DFT results

According to DFT-r2SCAN, intermetallic LaYAgAl (P4mm, no. 99) (lattice parameters set to LaYAgZn values) has an ab-plane ρ × λ of 15.52 10⁻¹⁶ Ω m² and a (ρλ)_c of 23.88 10⁻¹⁶ Ω m².

At the r²SCAN0 level, MgLi2SiTe4 (I-42m, no. 121) shows a calculated VBM–CBM gap of 3.12 eV.

At the DFT-HSE06 level, intermetallic TaAu (P4/nmm, no. 129) (under uniaxial strain of -1.2% in the [100] direction) shows a lowest zone-centre optic mode frequency (negative when imaginary) of 48.51 1/cm.

According to DFT-r2SCAN, VWCN (P3m1, no. 156) (under uniaxial strain of +0.8% in the [11-20] direction) (remark: doubtful: the differences between the cells may be largely numerical noise or rounding) has an isotropically averaged Drude plasma energy of 1.926 eV and a direction-averaged ρλ of 41.85 10⁻¹⁶ Ω m².

According to DFT-r2SCAN, double perovskite Ba2ScSbO6 has a cell length a of 8.221 Å, a ρ_calc of 6.424 g/cm^3, a mean nearest-neighbour distance of 2.191 Å, a minimum distance from O to its nearest neighbors of 1.998 Å and a first-shell O bond distance (max.) of 2.113 Å. In the lab, it shows a = 8.2 Å (powder X-ray diffraction). In the lab, Ba2ScSbO6 (tetragonal) shows a density of 6.54 g/cm³.

At the OFR2 level, AsPO4 (Cmcm, no. 63) shows an average volume per atom of 12.8 Å³ per atom. Experiment gives AsPO4 (Pnma) a volume of 12.71 Å³/atom (diffraction).

According to DFT-r2SCAN, BaPtAl2 (R3m) has a ΔH_f of -0.79 eV atom⁻¹.

According to r²SCAN+SOC, intermetallic ScCu4Ga (Cmmm, no. 65) has a density of states N(E) averaged over approximately E_F ± 0.2 eV of 0.479 states/eV per atom.

At the DFT-r2SCAN level, Ni3Ge (P63/mmc) (+2.4% uniaxial strain along [1-100]) shows a strain averaged over the two transverse directions of -0.703 %.

At the PET-OMat-S (machine-learned potential) level, the zirconium niobium molybdenum nitride ZrNbMo2N4 (Pmm2, no. 25) shows an average volume per atom of 10.7 Å³ per atom.

According to DFT-r2SCAN, intermetallic HfMn2Cu2Zn (Imm2, no. 44) has an average volume per atom of 13.2 Å³ per atom.

At the MACE-MPA-0 (machine-learned potential) level, the cesium lead bromide CsPbBr3 (I4/mcm, no. 140) (+0.8% isotropic strain within the (110) plane) shows an average volume per atom of 42.8 Å³ per atom. Experiment gives unstrained CsPbBr3 (Pnma) a volume of 39.83 Å³/atom (diffraction).

At the DFT-r2SCAN level, LaYCu2 (Amm2) shows a density of states N(E) averaged over approximately E_F ± 0.2 eV of 0.839 states/eV per atom, an average v_F of 2.897 10⁵ m/s, an isotropically averaged Drude plasma energy of 3.262 eV and a direction-averaged ρλ of 17.87 10⁻¹⁶ Ω m².

At the DFT-r2SCAN level, the cadmium tin selenide Cd5Sn3Se8 (R-3m, no. 166) shows a ΔH_f of -0.56 eV atom⁻¹.

According to DFT-PBEsol, the zinc oxide ZnO (R3m, no. 160) (under uniaxial strain of +1.5% in the [0001] direction) has an average volume per atom of 11.8 Å³ per atom. Measurements on unstrained ZnO (P63mc) find a volume of 11.90 Å³/atom (298 K, diffraction).

According to DFT (LDA), Fe4As3PTe4 (P1, no. 1) (remark: doubtful: it includes the strain energy of another functional's geometry) has an energy of mixing ΔE_mix (reference states: FePTe and FeAsTe, both in space group P21/c) of 5.448 meV/atom.

According to DFT-r2SCAN, chalcopyrite MgGeP2 (-1% isotropic strain within the (100) plane) has an average volume per atom of 21.8 Å³ per atom.

According to DFT-HSE06, the zirconium osmium silicide ZrOsSi (P-62m, no. 189) has a calculated VBM–CBM gap of 0.00 eV. When ZrOsSi (Pnma) is measured, the band gap is 0 eV (a metal, no gap).

According to DFT (LDA), intermetallic HfPtNiCu (F-43m, no. 216) has a density of states N(E) averaged over approximately E_F ± 0.2 eV of 0.584 states/eV per atom and an average v_F of 5.271 10⁵ m/s.

At the DFT-r2SCAN level, CsRbSr2As2 (P4mm) shows a lowest zone-centre optic mode frequency (negative when imaginary) of 29.28 1/cm.

At the DFT (LDA) level, Hg2Zn4S3Se3 (P3m1, no. 156) (under uniaxial strain of +1% in the [0001] direction) shows an average volume per atom of 22.0 Å³ per atom.

At the DFT (LDA) level, the calcium rhodium silver nitride Ca2RhAgN (P4/mmm, no. 123) shows a density of states N(E) averaged over approximately E_F ± 0.2 eV of 0.403 states/eV per atom.

At the optB88-vdW level, Rb4HIBr2 (P2/m, no. 10) shows a Debye temperature from elastic wave velocities of 139.5 K.

According to DFT (LDA), V4SnB2Se (P-6m2, no. 187) has a calculated VBM–CBM gap of 0.00 eV.